Computed values

MoTeO₆ (space group R3̄); HSE06 hybrid DFT; net magnetization 0.0 μ_B/atom
LiLaSn₃Te₅ (space group R3m); r2SCAN meta-GGA; net magnetization 0.0 μ_B/atom
Sc4Ru5In (space group R-3m); r2SCAN meta-GGA; net magnetization 0.0 μ_B/atom
ZnSi₃P₂ (space group Cmc2₁); HSEsol; net magnetization 0.0 μ_B/atom
Rh2O3 (space group R-3c); HSEsol; net magnetization 0.0 μ_B/atom
InO(NO₃) (space group P1̄); r2SCAN+rVV10; net magnetization 0.0 μ_B/atom
Mg2Cd4Ge2Te3Se5 (space group P3m1); r2SCAN meta-GGA; net magnetization 0.0 μ_B/atom
FePd3 (space group I4/mmm); r2SCAN meta-GGA; net magnetization 1.0 μ_B/atom [observed: FePd3 (Pm-3m): saturation moment per atom 1.09 μB (experimental moment per formula unit)]